{"formula": "tetragonal MgCu4P2", "sg": "P42/mnm", "case": "-1.6% (001) biaxial strain", "xc": "PBEsol", "mean atomic volume [Å³ per atom]": 13}
{"formula": "orthorhombic SbNO", "sg": "I212121", "xc": "BEEF-vdW", "mean atomic volume [Å³ per atom]": 21}
{"formula": "orthorhombic Cu2SnS3", "sg": "Imm2", "case": "+2% (001) biaxial strain", "expt.": "unstrained Cu2SnS3 (Cc): volume = 20.06 Å³/atom (293 K, diffraction)", "xc": "r²SCAN", "mean atomic volume [Å³ per atom]": 20}
{"formula": "tetragonal ordered AlP0.4As0.6", "sg": "I-4m2", "case": "-2% (110) biaxial strain", "xc": "LDA", "mean atomic volume [Å³ per atom]": 21}